Formula  Symmetry  Case  Theory  Remark  Result  measured
AlFeMnRu  R3m  neutral Fe vacancy, 32-atom cell  DFT (r2SCAN)  doubtful  density of states within about 0.4 eV of the Fermi energy 0.693 states/eV per atom; spin polarisation of the electronic states near the Fermi level -2.22 %; total magnetic moment per cell 0.895 μ_B; maximum spin magnetic moment on a single atom 3.172 μ_B  -
tau4-Al3FeSi2  Pbcn  Os dopant on a Fe site, 1 in 4  r2SCAN+rVV10  -  density of states within about 0.4 eV of the Fermi energy 0.240 states/eV per atom  -
YScRuAg  P4mm  -  hybrid DFT (HSE06)  doubtful: it includes the strain energy of another functional's geometry  enthalpy of formation -0.5 eV per atom  -
FeO4V2  Fd-3m  -  DFT (PBEsol)  -  density of states within about 0.4 eV of the Fermi energy 0.795 states/eV per atom; spin polarisation of the electronic states near the Fermi level -83.53 %; maximum spin magnetic moment on a single atom 3.125 μ_B  -
Ir2LaSbSn  Cmme  Ga dopant on a Sn site, 1 in 6  DFT (r2SCAN)  -  density of states within about 0.4 eV of the Fermi energy 0.566 states/eV per atom  -
SrNbIr  P4/nmm  (100) surface, 9.1 Å film  DFT (r2SCAN)  -  vacuum work function 3.2 eV  -
GaIr3La2  R-3m  neutral Ga vacancy, 24-atom cell  DFT (r2SCAN)  -  mean outward relaxation of the nearest neighbours around the defect 0.020 Å; max. displacement of host atoms 0.115 Å  -
TaPt  Pmma  (100) surface, 11.5 Å film  DFT (r2SCAN)  -  mean NN distance 2.746 Å; geometric slab thickness excluding atomic radii 9.293 Å; minimum interatomic distance 2.719 Å  -
AgSe3Sn2  Immm  (010) surface, 8.6 Å film  PET-OMat-S (machine-learned potential)  -  specific surface energy 0.2 J m⁻²  -
GeO10Si4  F222  neutral O vacancy (site 3 of 3), 30-atom cell  PBEsol+D3(BJ)  -  calculated largest Eg near the Fermi energy 4.825 eV; calculated electronic gap between occupied and empty levels 4.825 eV  -
YAg2In  Fm-3m  (110) surface, 7.3 Å film  DFT (r2SCAN)  -  vacuum work function 3.8 eV  -
Nb2NiSi2  C2/m  -  hybrid DFT (HSE06)  -  volume 14 Å^3/atom  -
β-cristobalite silica  I-42d  Ir dopant on a Si site, 1 in 16  hybrid DFT (HSE06)  -  calculated electronic gap between occupied and empty levels 2.839 eV; total magnetic moment per cell 3 μ_B; maximum spin magnetic moment on a single atom 1.502 μ_B  -
CdHg3S2Te2  R3m  (11-20) surface, 4.4 Å film  DFT (PBEsol)  -  specific surface energy 0.1 J m⁻²  -
InN6Sc2Y3  Cmmm  -  DFT (r2SCAN)  -  orientationally averaged effective hole mass (harmonic average) 0.365 m0  -
chalcopyrite silver aluminum selenide  I-42d  -  B1WC  -  volume 24 Å^3/atom  volume = 23.83 Å³/atom (diffraction)
CaZrNi2Sb2  R3m  (11-20) surface, 4.3 Å film  SevenNet-l3i5 (machine-learned potential)  -  specific surface energy 1.0 J m⁻²  -
LuMoO6Ra2  Fm-3m  -  r2SCAN+SOC  -  density of states within about 0.4 eV of the Fermi energy 0.416 states/eV per atom  -
vanadium monoxide (VO)  P4/nmm  (100) surface, 9.8 Å film  r2SCAN-L  -  vacuum work function 3.2 eV  -
AgBaMg  Pnma  (001) surface, 17.9 Å film  hybrid DFT (HSE06)  -  vacuum work function 2.2 eV  -
CHf2N4  P-3m1  (11-20) surface, 7.0 Å film  HISS+SOC  -  calculated bandgap 3.6 eV  -
cadmium oxide (CdO)  P63mc  neutral O vacancy (site 2 of 2), 32-atom cell, O-rich  DFT (PBEsol)  -  ΔEf 2.4 eV  -
RhTa8  I4/mmm  (100) surface, 9.7 Å film  hybrid DFT (HSE06)  doubtful: it includes the strain energy of another functional's geometry  specific surface energy 3.2 J m⁻²  -
Cu3Ge2NiSi2Sr4  Fmm2  -  optPBE-vdW  doubtful: the cell and its end members may not have kept one structure  ΔE_mix vs. P4mm Sr2Ni2GeSi and P4mm Sr2Cu2GeSi 10.39 meV/atom  -